rhombohedral ordered WS1.5Se0.5 (No. 160), neutral tungsten vacancy (next to 3 S and 3 Se), periodic cell with 24 atoms / r2SCAN+D3(BJ) (remark: doubtful: the moment doesn't fit the electron count, so bands are partly filled on this k-mesh) / total magnetic moment per cell 1.218 Bohr magnetons / largest single-site spin moment (m_max) 0.196 Bohr magnetons
NaTl-type LiCd (Fd-3m) / rSCAN / density of states within about 0.2 eV of the Fermi energy 0.306 states/eV per atom / mean magnitude of the group velocity on the Fermi surface 11.04 10⁵ m/s
alpha-SnO, atomically thin sheet, 4 ML / optB88-vdW / EA 3.55 eV [expt.: SnO (P4/nmm): electron affinity = 3.8 eV (printed film about 4 nm thick, UPS)]
vacancy-ordered double perovskite Cs2PtBr6 (110) surface (No. 225), film 3.8 angstroms in thickness / PBE0@PBE / valence band maximum below the vacuum level 7.53 eV
monoclinic AlVTe4 (No. 10), atomically thin sheet, 1L / DFT-LDA / density of states within about 0.2 eV of the Fermi energy 0.642 states/eV per atom / degree of spin polarisation around EF 48.43 %
VO2, (100)-cut slab, ca. 11 Å thick, outermost oxygen exchanged for selenium / DFT (r2SCAN) / net spin moment 0.38 μ_B/atom
trigonal Ga3PAs2 (No. 156), selenium replacing phosphorus, +0.5% biaxial strain in the (0001) plane (cubic {111}), 1 in 4 substituted / DFT-LDA (remark: doubtful: it includes the strain energy of another functional's geometry) / energy of substitution 0.19 eV
orthorhombic ordered Ge0.25Si0.75 (010) surface (No. 44), H-terminated 12.8 Å slab / DFT (r2SCAN) / EA 3.78 eV
trigonal WMoS2Se2 (No. 156), neutral sulfur vacancy (next to 3 Mo), supercell size: 24 atoms, reference: pure elements / PBE+D3(BJ) / defect formation enthalpy ΔHf 3.45 eV
B2 ScCu (Pm-3m) / PW91 / density of states within about 0.4 eV of the Fermi energy 0.846 states/eV per atom
orthorhombic Pb3Sn2Se2Te3 (010) surface (No. 44), film 6.3 angstroms in thickness / DFT (PBEsol) / specific surface energy 0.17 J/m^2
tetragonal ordered CdSe0.4Te0.6 (No. 119) / DFT (PBE) / computed width of the largest electronic gap close to EF 0.429 eV / computed HOMO-LUMO gap 0.429 eV [expt.: CdSe0.4Te0.6 (alloy): band gap = 1.32 eV (minimum of gap versus composition)]
monoclinic HfTiGe2Si2 (100) surface (No. 5), film 6.5 angstroms in thickness / DFT (PBEsol) / average nearest-neighbor distance 2.602 Å / distance between the top and bottom atomic planes of the slab 4.533 Å / min. internuclear distance 2.505 Å
trigonal MoSSe (No. 164), atomically thin sheet, 3 ML / vdW-DF-cx (remark: doubtful) / EA 4.40 eV
trigonal CaGaGeH (No. 156) / PBE0@PBE / computed Eg 1.55 eV
orthorhombic ordered Mg0.25Zn0.75O (No. 25) / LDA+U / computed width of the largest electronic gap close to EF 1.631 eV / computed HOMO-LUMO gap 1.631 eV [expt.: Mg0.25Zn0.75O (alloy, P63mc): band gap = 3.83 eV (film, optical absorption)]
rhombohedral BiI3, atomically thin sheet, 4 ML / PBEsol+D3(BJ) / valence band maximum below the vacuum level 6.11 eV [expt.: BiI3 (R-3): ionisation energy = 6 eV (film, ultraviolet photoelectron spectroscopy)]
monoclinic In4AlAs2Sb3 (No. 8) / PET-MAD-S 1.6 (machine-learned potential) / lowest optical-branch frequency at the BZ center (negative for an imaginary mode) 41.07 cm⁻¹
monoclinic InGaAlN3 (010) surface (No. 8), film 4.9 angstroms in thickness / HSE06@PBE / EA 4.15 eV
Zr2GeSiO8 (I-4), neutral Ge-on-Zr antisite (site 2 of 2), 24-atom cell, from the pure elements / DFT (PBEsol) (remark: doubtful: it includes the strain energy of another functional's geometry) / defect formation enthalpy ΔHf 8.32 eV
Cd2ZnS2Se (P3m1), (11-20) surface, 6.2 Å film / HSE06@PBE / computed Eg 2.66 eV
monoclinic Mo3S4SeTe (No. 8), atomically thin sheet, 2 ML / HSEsol / computed Eg 1.38 eV
BaCaF4 (R-3m), (11-20) surface, 8.4 Å film / PBE+D3(BJ) / valence band maximum below the vacuum level 6.45 eV
Ga2NAs (Pmn21), (100) surface, 7.1 Å film / r2SCAN+rVV10 / EA 3.95 eV
rhombohedral In3GaAlAs5 (No. 160) / DFT (PBE) (remark: doubtful: it includes the strain energy of another functional's geometry) / E_form -0.29 eV atom⁻¹
Na2CdPb (F-43m) / DFT (PBE) / density of states within about 0.2 eV of the Fermi energy 0.220 states/eV per atom / mean magnitude of the group velocity on the Fermi surface 6.876 10⁵ m/s
orthorhombic ZrVSi2 (100) surface (No. 31), film 7.3 angstroms in thickness / DFT-LDA / specific surface energy 2.16 J/m^2
monoclinic CsBaSb4 (No. 6) / DFT (PBE) / density of states within about 0.4 eV of the Fermi energy 0.355 states/eV per atom
tetragonal MnFe3CoNi11 (No. 123) / DFT (r2SCAN) / density of states within about 0.4 eV of the Fermi energy 0.569 states/eV per atom / degree of spin polarisation around EF -46.62 % / largest single-site spin moment (m_max) 3.367 Bohr magnetons
monoclinic ZrHfTi2O8 (No. 6) / hybrid DFT (HSE06) / computed Eg 5.07 eV
orthorhombic H4AsF (No. 36) / PBE+D3(BJ) / density ρ 1.064 g cm⁻³ / average nearest-neighbor distance 1.335 Å / average distance from As to its 3 nearest neighbors 1.520 Å
monoclinic Zr5Al2C3 (No. 12), boron replacing carbon (site 2 of 2), 1 out of 9 / DFT (r2SCAN) / density of states within about 0.4 eV of the Fermi energy 0.333 states/eV per atom